DFT results

strontium platinum silver nitride Sr2PtAgN (P4/mmm)
functional: DFT-LDA
mean density of states in a window of roughly ±0.2 eV centred on E_F: 0.355 states/eV per atom

CsZnSb (P-6m2)
functional: HSE
volumetric mass density: 4.792 g/cm³
mean distance to the closest neighbouring atom: 3.111 Å
a: 4.591 Å
unit-cell parameter c: 6.075 Å
avg. NN distance at the Cs site (12 neighbors): 4.032 Å

scandium gallium carbide Sc6Ga2C (Fm-3m)
functional: r²SCAN
remark: doubtful: the average over energy may be far from the value at the Fermi level itself, and can even change the other way
mean density of states in a window of roughly ±0.2 eV centred on E_F: 0.855 states/eV per atom

CuIn3P2S2 (P-4m2)
functional: SevenNet-l3i5 (machine-learned potential)
elastic tensor component C44: 35.21 GPa
Poisson's ratio (Voigt–Reuss–Hill average): 0.301
polycrystalline P-wave velocity: 4.743 km/s
speed of sound (shear waves, polycrystal): 2.528 km/s
Debye temperature from elastic constants: 291.4 K

Ti2TaMo3 (Cmmm), +2% uniaxial strain along [100], other dimensions held
functional: r2SCAN+SOC
mean density of states in a window of roughly ±0.2 eV centred on E_F: 1.478 states/eV per atom
strain energy E_s: 4.788 meV atom⁻¹
σ_uniaxial (tensile > 0): 4.858 GPa

Ta3Cu intermetallic (Cmmm)
functional: PET-OMAD-S (machine-learned potential)
bulk modulus B_0: 177 GPa

sodium lithium bismuth iodide NaLi2BiI6 (R3), ε_biax = +1.5% in the (0001) plane
functional: GGA-PBEsol
static k value: 12.8

pyrochlore Lu2V2O7, at 6 GPa
functional: r²SCAN
V/N: 10.7 Å3/atom

cadmium indium bismuth oxide Cd2InBiO6 (R3)
functional: HSE
E_f: -1.11 eV/atom

In5Ga2Sb3As4 (R3m), uniaxially strained by -1.2% along [0001]
functional: GGA-PBEsol
remark: without LO-TO splitting
highest Γ-point phonon frequency: 243 cm-1

Co4NiAu (P4/mmm)
functional: r²SCAN
remark: without LO-TO splitting
highest Γ-point phonon frequency: 262 cm-1

Pd6Au2CdAg3 intermetallic (I4mm)
functional: r²SCAN
V/N: 16.2 Å3/atom

10H-SiC (P3m1), at 12 GPa
functional: GGA-PBEsol
V/N: 9.8 Å3/atom
experimental value: SiC (P3m1) at ambient pressure: volume 10.34 Å³/atom (diffraction)

K2GaInO4 (P2/m)
functional: r²SCAN
V/N: 13.3 Å3/atom

gallium aluminum arsenide GaAl2As3 (C222_1)
functional: GGA-PBEsol
n_avg (long-wavelength limit, mean over directions): 3.277

Pb3HgSeTe3 (Amm2)
functional: GFN1-xTB (tight binding)
remark: doubtful: it relaxed to a cell whose proportions differ from the given one's by over 8%; without LO-TO splitting
highest Γ-point phonon frequency: 172 cm-1